Calculated properties

According to SevenNet-0 (machine-learned potential), tetragonal sodium bismuth niobium oxide NaBiNb2O6 (P4/mmm) (at a pressure of 10 GPa) has a V/N of 12.6 Å^3/atom.
According to PW91, rhombohedral magnesium tin nitride MgSnN2 (R3m) has a V/N of 14.9 Å^3/atom.
According to DFT-PBE, monoclinic Ge5 Si9 (C2) (ε_biax = +0.8% in the (001) plane) has a V/N of 21.9 Å^3/atom.
At the MACE-MPA-0 (machine-learned potential) level, NaCl-type ThC shows a V/N of 19.1 Å^3/atom.
At the DFT-PBE level, orthorhombic scandium tantalum germanide ScTaGe4 (F222) shows a V/N of 17.2 Å^3/atom.
According to PET-MAD-S 1.6 (machine-learned potential), tetragonal ordered CoGa0.5Al0.5 (P4/mmm) (ε_biax = +0.8% in the (100) plane) has a V/N of 11.5 Å^3/atom.
At the SevenNet-l3i5 (machine-learned potential) level, NiAs-type MnSe (P63/mmc) (+3% biaxial strain in the (0001) plane) shows a V/N of 19.9 Å^3/atom. In experiments on unstrained MnSe (P63mc), the volume is 24.70 Å³/atom (diffraction).
According to DFT-PBEsol, InGaAl2N4 (Cm) (+1% biaxial strain in the (001) plane) has a V/N of 12.0 Å^3/atom.
At the DFT (LDA) level, hexagonal ordered W0.25Mo0.75N (P-6m2) (uniaxial strain ε = -4.5% along [0001]) shows a V/N of 9.6 Å^3/atom.
At the DFT-PBE level, AgTlTe (Pnma) shows a V/N of 29.0 Å^3/atom. Experiment gives it a volume of 27.63 Å³/atom (diffraction).
At the PET-MAD-S 1.6 (machine-learned potential) level, hexagonal ordered Zr0.5Ti0.5N (P-6m2) shows a V/N of 10.8 Å^3/atom.
At the DFT-PBE level, tetragonal lanthanum silver lead antimonide LaAgPbSb (P4/nmm) (ε_biax = +3% in the (110) plane) shows a V/N of 28.6 Å^3/atom.